Formula & Space group & Theory & Remark & Average volume per atom [Å^3/atom] & experiment \\
\hline
Fe2Co2Ni & Imm2 & DFT-PBE & - & 11.2 & - \\
HfTaSe4 & P2/m & PBE+D3(BJ) & - & 22.4 & - \\
ZnTe & F-43m & DFT-r2SCAN & - & 28.6 & volume 28.22 Å³/atom (diffraction) \\
CaMgSiCO6 & R3 & DFT (LDA) & - & 11.1 & - \\
CdMnTe2 & Pmn21 & PET-OMat-S (machine-learned potential) & not the ground state & 34.1 & - \\
K2CuAs & Cmcm & DFT-PBE & - & 28.8 & - \\
SrPbZrNbO6 & P2/m & DFT-PBE & - & 14.1 & - \\
NbSe2 & P63/mmc & PBE+D3(BJ) & - & 21.3 & volume 21.44 Å³/atom (diffraction) \\
Al2In2AsSb3 & Cmm2 & DFT-r2SCAN & - & 30.4 & - \\
HfTe2 & Fd-3m & DFT-PBEsol & - & 29.5 & - \\
Ge2N2O & Cmc21 & DFT-PBEsol & - & 13.9 & volume 13.68 Å³/atom (diffraction) \\
Ta5WNb2C6 & Pm & DFT-PBEsol & - & 12.0 & - \\
Na2TaVO6 & R3 & PET-MAD-S 1.6 (machine-learned potential) & - & 11.1 & - \\
Cd2Zn2Se3S & Fmm2 & DFT-PBEsol & - & 24.3 & - \\
HgPb2Sn & Cm & DFT-PBEsol & - & 27.5 & - \\
beta-SbO2 & C2/c & DFT-PBEsol & - & 12.8 & volume 12.66 Å³/atom (diffraction) \\
RbAgHfTe3 & P21/m & DFT-PBEsol & - & 31.2 & volume 31.51 Å³/atom (diffraction) \\
IrPd2NiGe2 & P4/nmm & DFT-PBEsol & - & 14.4 & - \\
WPb2 & P6222 & PET-MAD-S 1.6 (machine-learned potential) & - & 22.2 & - \\
YInGa4Al2N8 & Cm & MACE-MPA-0+D3(BJ) (machine-learned potential) & - & 12.3 & - \\
thortveitite (Sc2Si2O7) & C2/m & DFT-PBE & - & 11.8 & volume 11.47 Å³/atom (diffraction) \\
spinel MnFe2O4 & Fd-3m & SevenNet-0 (machine-learned potential) & not the ground state & 11.6 & volume 10.96 Å³/atom (diffraction) \\
Ge3SnSi2N8 & Pm & MACE-MPA-0 (machine-learned potential) & - & 12.6 & - \\
VNbO4 & F222 & DFT-PBE & - & 12.4 & - \\